Q: What does r2SCAN give for Nb2Se2S (P21/m) (remark: the magnetic order is undecided)?
A: The maximum local magnetic moment is 0.07 Bohr magnetons, the magnetization is 0.01 T, the absolute spin polarisation at the Fermi level is 6 % and the FM stabilisation energy against the most favourable competing order is 2 meV per magnetic atom.

Task: estimate the r2SCAN result for Eu3PbO (Pm-3m, No. 221).
Answer: maximum local magnetic moment 6.69 Bohr magnetons, magnetization 1.92 T, absolute spin polarisation at the Fermi level 96 % and FM stabilisation energy against the most favourable competing order 22 meV per magnetic atom

Task: estimate the r2SCAN result for LiLa2ReO6 (P21/c).
Answer: maximum local magnetic moment 0.85 Bohr magnetons, magnetization 0.00 T and FM stabilisation energy against the most favourable competing order -3 meV per magnetic atom

Task: estimate the r2SCAN result for Zr6CoAl2 (P-62m, No. 189) (remark: the magnetic order is undecided).
Answer: maximum local magnetic moment 0.11 Bohr magnetons, magnetization 0.08 T, absolute spin polarisation at the Fermi level 12 % and FM stabilisation energy against the most favourable competing order 3 meV per magnetic atom

Q: What does r2SCAN+U give for Ce4Mn4O11 (Pm) (remark: the magnetic order is undecided)?
A: The maximum local magnetic moment is 4.01 Bohr magnetons, the magnetization is 0.19 T and the FM stabilisation energy against the most favourable competing order is -22 meV per magnetic atom.

Q: What does r2SCAN give for Ni2V8O15 (C2/c, No. 15)?
A: The maximum local magnetic moment is 1.51 Bohr magnetons, the magnetization is 0.48 T, the absolute spin polarisation at the Fermi level is 100 % and the FM stabilisation energy against the most favourable competing order is -43 meV per magnetic atom.

Task: estimate the r2SCAN result for perovskite TbCrO3 (remark: 4f moments left out).
Answer: maximum local magnetic moment 2.33 Bohr magnetons, magnetization 0.00 T and FM stabilisation energy against the most favourable competing order -37 meV per magnetic atom
When it is measured, the ordered moment is 8.38 μB (for Tb, neutron diffraction).

Task: estimate the r2SCAN+U result for Ni3Mo2O8(TeO3) (C2/m, No. 12).
Answer: maximum local magnetic moment 1.70 Bohr magnetons, magnetization 0.00 T and FM stabilisation energy against the most favourable competing order -2 meV per magnetic atom

Q: What does r2SCAN give for CrNiSi (Pnma, No. 62)?
A: The maximum local magnetic moment is 2.96 Bohr magnetons, the magnetization is 0.00 T, the absolute spin polarisation at the Fermi level is 0.00 % and the FM stabilisation energy against the most favourable competing order is -102 meV per magnetic atom.

Q: What does r2SCAN+U give for tetragonal spinel CuCr2O4?
A: The maximum local magnetic moment is 2.42 Bohr magnetons, the magnetization is 0.82 T and the FM stabilisation energy against the most favourable competing order is -90 meV per magnetic atom.
As measured, CuCr2O4 (I41/amd) has an ordered moment of 2.61 μB (for Cr, the total of its ferrimagnetic and antiferromagnetic components, at 2 K, by neutron diffraction, on a powder) and a saturation moment per atom of 0.071 μB (tetragonally distorted normal spinel, approximate value).

Q: What does r2SCAN give for FeNi9Ga2 (P4/mmm, No. 123)?
A: The maximum local magnetic moment is 3.19 Bohr magnetons, the magnetization is 0.64 T, the absolute spin polarisation at the Fermi level is 47 % and the FM stabilisation energy against the most favourable competing order is 13.9 meV per magnetic atom.

Task: estimate the r2SCAN result for Ti2Mn (I4/mmm, No. 139).
Answer: maximum local magnetic moment 0.62 Bohr magnetons, magnetization 0.30 T, absolute spin polarisation at the Fermi level 57 % and FM stabilisation energy against the most favourable competing order -27 meV per magnetic atom

Task: estimate the r2SCAN result for MnCo2Ga4 (R-3m, No. 166).
Answer: maximum local magnetic moment 3.29 Bohr magnetons, magnetization 0.00 T, absolute spin polarisation at the Fermi level 0.00 % and FM stabilisation energy against the most favourable competing order -22 meV per magnetic atom

Task: estimate the r2SCAN+U result for CuV5O12 (C2, No. 5).
Answer: maximum local magnetic moment 1.43 Bohr magnetons, magnetization 0.10 T and FM stabilisation energy against the most favourable competing order 2 meV per magnetic atom

Task: estimate the r2SCAN result for tetragonal Fe3B (I-4, No. 82).
Answer: maximum local magnetic moment 2.65 Bohr magnetons, magnetization 2.15 T, absolute spin polarisation at the Fermi level 33 % and FM stabilisation energy against the most favourable competing order 127 meV per magnetic atom
When it is measured, the saturation magnetisation is 1.61 T (tetragonal, 298 K).

Task: estimate the r2SCAN+U result for Ba2CeMnO5 (P21/c, No. 14).
Answer: maximum local magnetic moment 3.86 Bohr magnetons, magnetization 0.00 T and FM stabilisation energy against the most favourable competing order -2 meV per magnetic atom